DFT results

Formula & Space group & System & Functional & Remark & Electron affinity [eV] & experiment \\
\hline
SnGe3 & P3m1 & (11-20) face, slab thickness 8.4 Å, H-passivated & DFT-PBE & - & 3.68 & - \\
Cs2SiF6 (cesium hexafluorosilicate) & Fm-3m & (110) face, film 12.5 angstroms in thickness & HSE06@PBE & - & 1.06 & - \\
corundum-type gallium oxide & - & (0001) face, film 6.8 angstroms in thickness & DFT-PBE & - & 4.23 & Ga2O3 (C2/m): electron affinity = 4 eV (approximate) \\
AlBCO & P3m1 & sheet, 1 layer & rev-vdW-DF2 & doubtful & 3.22 & - \\
SbPO4 (antimony phosphate) & - & free-standing 2D crystal & DFT-PBEsol & - & 2.30 & - \\
Sc4AlN5 & Immm & (010) face, film 4.4 angstroms in thickness & DFT-PBEsol & - & 2.86 & - \\
Cs2YAgF6 & Fm-3m & (110) face, film 13.3 angstroms in thickness & rev-vdW-DF2 & - & 3.47 & - \\
BeZn2S2Se & P3m1 & (11-20) face, film 5.6 angstroms in thickness & DFT-PBEsol & - & 3.91 & - \\
GeO2 (germanium dioxide) & - & (001) thin film, approximately 11 Å thick, with Se on the outermost O sites & PBE+D3(BJ) & - & 5.07 & - \\
Zn2SSe & R3m & (11-20) face, film 5.8 angstroms in thickness & DFT-PBEsol & - & 3.71 & - \\
HgSnNP & P3m1 & (11-20) face, film 7.9 angstroms in thickness & DFT-PBEsol & - & 4.33 & - \\
trirutile lithium hexafluorotitanate & - & (001) face, film 18.1 angstroms in thickness & DFT-PBEsol & - & 3.68 & - \\
Ge2BiSbTe5 & Cm & (010) surface, 9.3 Å film & DFT-PBE & - & 4.50 & - \\
CdS (cadmium sulfide) & - & (11-20) thin film, approximately 8 Å thick, with Se on the outermost S sites & DFT (LDA) & - & 4.57 & - \\
GaS (gallium(II) sulfide) & P-6m2 & free-standing 2D crystal, 3L & DFT (LDA) & - & 4.04 & - \\
1T-PtSSe & - & free-standing 2D crystal, 1 ML & PBE+D3(BJ) & doubtful & 4.06 & - \\
Na2Mg2SbAs & Pmma & (110) face, film 6.7 angstroms in thickness & DFT-HSE06 & - & 3.43 & - \\
AlBAs2 & R3m & (11-20) face, film 9.3 angstroms in thickness & PBE+D3(BJ) & - & 4.49 & - \\
NbSiC2 & P63mc & (11-20) face, film 6.4 angstroms in thickness & DFT-PBE & - & 3.63 & - \\
GaNbO4 (gallium niobate) & I-4m2 & (100) face, film 5.7 angstroms in thickness & BLYP & - & 4.36 & - \\
Y2Sc3N5 & C2/m & (100) surface, 14.2 Å film & DFT-PBEsol & - & 2.79 & - \\
Li2AgSb & Cmcm & (100) face, film 12.1 angstroms in thickness & HSE06@PBE & - & 2.91 & - \\
Li2SnN2 & P-3m1 & (10-11) face, film 10.1 angstroms in thickness & revTPSS & - & 2.56 & - \\
In3Al2P3As2 & R3m & (11-20) surface, 8.2 Å film & PBEsol+D3(BJ) & - & 4.17 & - \\
GaAlPSb & R3m & (11-20) face, film 6.2 angstroms in thickness & DFT-PBEsol & - & 4.95 & - \\
ZrNCl & - & sheet & HSE06@PBE & - & 3.96 & - \\
Sc2Sb2Se4TeS & - & free-standing 2D crystal & DFT-PBEsol & doubtful & 3.93 & - \\
SrH2 (strontium hydride) & - & (001) thin film, thickness ≈ 14 Å & DFT-PBE & - & 1.21 & - \\
Ga2PSb & - & (11-20) thin film, thickness ≈ 8 Å & DFT (LDA) & - & 4.16 & - \\
SnGeO4 & Cmmm & (100) face, film 12.9 angstroms in thickness & HSE06@PBE & - & 7.00 & - \\
orthorhombic GeS & Pnma & sheet, 1 layer & r2SCAN+rVV10 & - & 3.26 & GeS (Pnma): electron affinity = 4.11 eV (photoemission ionisation energy minus band gap) \\
BiTeI & P3m1 & sheet, 1 layer & revPBE+D3(BJ) & doubtful & 3.70 & - \\